Calculated properties

ordered MgS0.6Se0.4 in No. 71 was studied in vdW-DF2, where its calculated min. direct gap equals 1.973 eV.
Within N12-SX, boron nitride in No. 42 (sheared by +3% between the [100] and [010] axes) (remark: doubtful: the k-points may have missed a band edge, or a crossing of bands) is found to have a calculated min. direct gap of 5.993 eV. In experiments on BN (hexagonal (h-BN), P63/mmc), the smallest direct gap is 6.45 eV (film, doped, 300 K, photocurrent excitation spectroscopy).
Ca4Hf3TiO11 in No. 6 (same cell size and shape as Sr4Hf3TiO11) was studied in HSEsol, where its calculated min. direct gap equals 1.175 eV.
Within HSE06+D3, ordered PSe1.5S0.5 in No. 8 is found to have a calculated min. direct gap of 1.593 eV.
Within HSE06, ZnTiN2 in P3m1 is found to have a calculated min. direct gap of 2.489 eV and a hole effective mass (harmonic mean over directions) of 0.413 m0.
C6H5ClN2 in P-1 was studied in optB86b-vdW, where its calculated min. direct gap equals 2.271 eV.
Within HSE06, MgZn4Se2Te3 in No. 160 (ε_[11-20] = +2%, uniaxial) is found to have a calculated min. direct gap of 1.523 eV.
Within HSE06, CsZnCdBO3Cl2 in R3 (at 1 GPa) is found to have a calculated min. direct gap of 5.420 eV.
Within evGW0@r2SCAN, ordered InTe0.5Se0.5 in No. 69 is found to have a calculated min. direct gap of 0.617 eV.
Within HSE06@PBE, PbHgSeTe in No. 156 is found to have a calculated min. direct gap of 0.597 eV.
Mg2SiS4 in No. 164 (+2% axial strain along [11-20] at fixed cross-section) was studied in PBE0, where its calculated min. direct gap equals 4.013 eV.
Within PBEsol, Fr3CuAg2As2 in No. 12 is found to have a calculated min. direct gap of 1.240 eV.
carbon dioxide in No. 167 was studied in BLYP+D3, where its calculated min. direct gap equals 6.766 eV.
Within r2SCANh, MgCdZn4Se6 in No. 156 (-2.25% axial strain along [1-100] at fixed cross-section) is found to have a calculated min. direct gap of 2.043 eV.
SbGa3Se6 in No. 11 (same cell size and shape as SbAs3Se6) was studied in HSE06+D3(BJ), where its calculated min. direct gap equals 1.445 eV.
Within r2SCAN, wurtzite indium nitride (sheared by +1.12% between the [1-100] and [11-20] axes) (remark: doubtful: the gap is so narrow that the bands may be crossed or inverted) is found to have a calculated min. direct gap of 0.042 eV. In the lab, unstrained InN (wurtzite, P63mc) shows a band gap of 0.7 eV (298 K, approximate).
Within HSE06, Ba4N2S in Fd-3m is found to have a calculated min. direct gap of 1.514 eV.
MgZn5Se2Te4 in No. 156 was studied in DD-RSH-CAM, where its calculated min. direct gap equals 1.914 eV.
Within GW (G₀W₀@r2SCAN), C18H14O2S2 in No. 2 is found to have a calculated min. direct gap of 2.539 eV.
Within HSE06, Hf2SnSe6 in No. 12 (sheared by +3.6% between the [010] and [100] axes) is found to have a calculated min. direct gap of 1.431 eV.
C5H5NO3 in Pnma (at 4 GPa) was studied in LDA, where its calculated min. direct gap equals 3.507 eV.
BaRuN3 in No. 12 was studied in sX-LDA, where its calculated min. direct gap equals 0.300 eV.
Within LDA, MoSeTe in No. 186 is found to have a calculated min. direct gap of 1.211 eV.
CsPdO6Cl in No. 149 was studied in DD-r2SCANH, where its calculated min. direct gap equals 3.623 eV.
Within r2SCAN, ordered Mg0.5Zn0.5S in No. 156 is found to have a calculated min. direct gap of 3.056 eV.
Hf2S3Se in R3m was studied in HSE06+D3(BJ), where its calculated min. direct gap equals 1.704 eV.
Within HSE12s, C16H10CdN4O2 in P-1 is found to have a calculated min. direct gap of 3.280 eV and a hole effective mass (harmonic mean over directions) of 2.410 m0.
CaAg2SnSe4 in No. 121 was studied in GW (G₀W₀@r2SCAN), where its calculated min. direct gap equals 1.636 eV.
C12H12N2Te2 in No. 2 (+3% axial strain along [001] at fixed cross-section) was studied in rVV10, where its calculated min. direct gap equals 1.120 eV.
Cd2AlIn3Se8 in No. 166 was studied in LDA (remark: doubtful: the gap is so narrow that the bands may be crossed or inverted), where its calculated min. direct gap equals 0.157 eV.
NaCdI3 in No. 148 (biaxially strained by -1% in the (0001) plane) was studied in RS-DDH, where its calculated min. direct gap equals 3.894 eV.
CF3I in No. 64 (under 1.5 GPa) was studied in HISS, where its calculated min. direct gap equals 5.045 eV and its hole effective mass (harmonic mean over directions) equals 1.386 m0.